DFT results

Al3NiRu(100) surface [I4mm], 6.1 Å film; GGA-PBEsol; electronic density of states near the Fermi level (within about 0.2 eV): 0.513 states/eV per atom
NiAs-type chromium monotelluride; HSE; largest single-site spin moment (m_max): 3.959 Bohr magnetons [lab value: ordered moment 2.45 μB (NiAs type, for Cr)]
M'-LuTaO4 [P2/c]; r²SCAN; calculated E_gap: 4.55 eV
GeSi11 [P3m1], neutral Si vacancy (site 1 of 11), 48-atom cell; GGA-PBE; average outward breathing displacement of the defect's nearest neighbours: 0.417 Å; maximum host-atom displacement Δr_max: 0.677 Å
Al3NPAs(11-20) surface [P3m1], 7.3 Å film; GGA-PBEsol; CBM depth below vacuum: 4.06 eV
NiFeMn(11-20) surface [P3m1], 6.1 Å film; r²SCAN (remark: doubtful: a missing or small moment may come from starting with too little spin, or none); electronic density of states near the Fermi level (within about 0.2 eV): 1.453 states/eV per atom
Sn5Si3 [P-43m]; GGA-PBE; formation energy per atom: 0.14 eV/atom
rhombohedral tungsten disulfide, isolated sheet, 3 layers; optB88-vdW (remark: doubtful); IP: 5.25 eV [lab value: WS2 (R3m): ionisation energy 5.74 eV (film, 1 layer)]
Cd2Zn3S3Se2 [R3m]; GGA-PBEsol; incompressibility: 65 GPa
Heusler AlRu2Ti(110) surface, 17.0 Å film; r2SCAN+SOC; calculated E_gap: 0.00 eV
Cr2VSe2Te4 [C2/m]; rVV10; net magnetization: 0.65 Bohr magnetons per atom
Ge5Si7 [P1], neutral Ge vacancy (site 5 of 5), 24-atom cell; GGA-PBE; calculated energy separation between the highest filled and lowest empty states: 0.000 eV
cubic diamond (carbon), (110)-oriented surface, 3.8 Å film, hydrogen-capped; GGA-PBEsol; IP: 3.85 eV
Bi4S3Se3 [C2/m]; PBE+D3(BJ) (remark: doubtful: the gap is so narrow that the bands may be inverted); electron band mass: 0.14 m_e
Ga2TeSe [P-3m1], isolated sheet, 1 layer; PBE0@PBE (remark: doubtful); IP: 5.82 eV
δ-gallium selenide [P63mc], Fe atom occupying a Ga lattice site (site 1 of 4), 12.5% Fe; r²SCAN (remark: doubtful: the moment doesn't fit the electron count, so bands are partly filled on this k-mesh); calculated energy separation between the highest filled and lowest empty states: 0.000 eV
SiGe3 [P-4m2]; GGA-PBEsol; G_Hill: 52.40 GPa; Hill-averaged Young's modulus: 127.6 GPa; enthalpy of mixing ΔH_mix with respect to pure Fd-3m silicon and Fd-3m germanium: 14.99 meV atom⁻¹; Poisson's ratio (Voigt–Reuss–Hill average): 0.218; longitudinal acoustic velocity (polycrystalline average): 5.618 km s⁻¹; polycrystalline transverse sound velocity: 3.375 km s⁻¹
BSb [F-43m], (110) surface, 5.5 Å film; GGA-PBEsol; work function φ: 5.11 eV
wurtzite mercury sulfide(11-20) surface [P63mc], 6.2 Å film; GGA-PBE (remark: doubtful: the cells may differ in a second way, such as a distortion that only some of them made, so their differences needn't come from the stated change); calculated E_gap: 2.19 eV [lab value: bulk HgS (α (trigonal)): band gap 2.0 eV]
HfZrN2 [P4/mmm]; SevenNet-0 (machine-learned potential); incompressibility: 270 GPa
CuZnO2 [P3m1], (11-20) surface, 6.4 Å film; GGA-PBEsol; avg. NN distance rNN: 1.876 Å; film thickness measured between the outermost atomic centers: 4.968 Å; shortest interatomic distance d_min: 1.816 Å
Ge7Si [P3m1]; GGA-PBE; a-axis length: 4.040 Å; cell length c: 13.27 Å
Nb5Ti2(110) surface [C2/m], 4.5 Å film; GGA-PBE; electronic density of states near the Fermi level (within about 0.2 eV): 1.512 states/eV per atom
zinc-blende aluminum arsenide(110) surface, 8.1 Å film; LDA; IP: 5.56 eV [lab value: AlAs (F-43m): ionisation energy 6 eV]
SnGe4Si [P3m1], P atom occupying a Sn lattice site, 1 in 4; GGA-PBEsol (remark: doubtful); substitution energy: 0.15 eV
h-gallium telluride, isolated sheet, 2 layers; PBE+D3(BJ); IP: 4.90 eV [lab value: GaTe (C2/m): ionisation energy 4.95 eV]
thorite (thorium silicate); GGA-PBEsol; G_Hill: 59.79 GPa; Hill-averaged Young's modulus: 161.1 GPa; single-crystal elastic constant C11: 315.1 GPa; single-crystal elastic constant C12: 50.67 GPa; single-crystal elastic constant C13: 123.6 GPa; single-crystal elastic constant C33: 390.5 GPa
TaZr3C4 [Pm-3m]; GGA-PBEsol; elastic Debye temperature θD: 675.6 K
rhombohedral lanthanum gallate; GGA-PBE; calculated E_gap: 3.33 eV [lab value: LaGaO3 (Pnma): band gap 4.4 eV]
GeSiO4(110) surface [C2221], 15.0 Å film; GGA-PBE; IP: 8.40 eV
Bi2BrICl4, sheet; MS2 (remark: doubtful: it includes the strain energy of another functional's geometry); mixing energy relative to isostructural Bi2BrI5 and Bi2BrCl5 sheets: 2.517 meV atom⁻¹
VZrF6 [I4/mmm], neutral Zr on the vanadium site, 32-atom cell, from the pure elements; r2SCAN+rVV10; formation enthalpy: 1.12 eV